LiAgGa2Te4 (space group No. 82), Mn_Ag, 1 in 4 by r²SCAN -> calculated widest gap near the Fermi level 1.143 eV, calculated gap between filled and empty levels 0.000 eV
Al3As2Sb (space group No. 119) by PBE+D3(BJ) -> calculated widest gap near the Fermi level 1.178 eV, calculated gap between filled and empty levels 1.178 eV
MgZn3O4 (space group No. 156), N_O (site 4 of 4), 25% N by revPBE+D3(BJ) -> calculated widest gap near the Fermi level 0.888 eV, calculated gap between filled and empty levels 0.000 eV; vs experimental value: Mg0.25Zn0.75O (alloy, wurtzite, P63mc): band gap 3.8 eV (film, 300 K, optical absorption)
ZrOS (space group P213), Sb substituting for S, 1 in 8 by LDA -> calculated widest gap near the Fermi level 1.165 eV, calculated gap between filled and empty levels 0.000 eV
Li4Zn4As3P (space group No. 215), Te_As, 1 in 6 by PBE -> calculated widest gap near the Fermi level 0.469 eV, calculated gap between filled and empty levels 0.000 eV
rutile titania (space group No. 136), vanadium at the Ti position, 1 in 8 by AM05 -> calculated widest gap near the Fermi level 1.201 eV, calculated gap between filled and empty levels 0.000 eV; vs experimental value: undoped TiO2 (rutile, P42/mnm): band gap 3.05 eV (298 K)
SnSe2, neutral Sn vacancy in a sheet, 36-atom cell by HSE06 -> calculated widest gap near the Fermi level 1.078 eV, calculated gap between filled and empty levels 1.078 eV
Zn2SSe (space group No. 121) by PBE -> calculated widest gap near the Fermi level 1.732 eV, calculated gap between filled and empty levels 1.732 eV
In2GaAlP4 (space group No. 8) by PBE -> calculated widest gap near the Fermi level 1.265 eV, calculated gap between filled and empty levels 1.265 eV; vs experimental value: Al0.25Ga0.25In0.5P (alloy, F-43m): band gap 2.25 eV (disordered alloy, at direct-indirect crossover composition)
MoSSe (space group No. 62) by r2SCAN+D3(BJ) -> calculated widest gap near the Fermi level 1.008 eV, calculated gap between filled and empty levels 1.008 eV; vs experimental value: MoSSe (P3m1): optical gap 1.78 eV (film, 1 layer, 0 K, photoluminescence of the neutral exciton)
ZnIn2Se4 (zinc indium selenide) (space group No. 82), under +0.75% of biaxial strain in the (001) plane by LDA -> calculated widest gap near the Fermi level 0.827 eV, calculated gap between filled and empty levels 0.827 eV; vs experimental value: unstrained ZnIn2Se4 (I-4): band gap 1.82 eV
Sb2SSeTe (space group No. 160), Te_S^0, 35-atom cell by LDA -> calculated widest gap near the Fermi level 0.308 eV, calculated gap between filled and empty levels 0.308 eV
ZrTiS4 (space group No. 164) by r2SCAN+rVV10 -> calculated widest gap near the Fermi level 0.252 eV, calculated gap between filled and empty levels 0.252 eV
GaBP2 (space group No. 160), Si_Ga, under +1% of biaxial strain in the (0001) plane ({111} on the underlying cubic axes), 1 in 7 by PBE -> calculated widest gap near the Fermi level 0.851 eV, calculated gap between filled and empty levels 0.000 eV
SiGe5N8 (space group No. 9), Si_Ge^0 (site 1 of 5), 28-atom cell by PBE0@PBE -> calculated widest gap near the Fermi level 4.975 eV, calculated gap between filled and empty levels 4.975 eV
GeSi2N4 (space group No. 160) by WC -> calculated widest gap near the Fermi level 2.503 eV, calculated gap between filled and empty levels 2.503 eV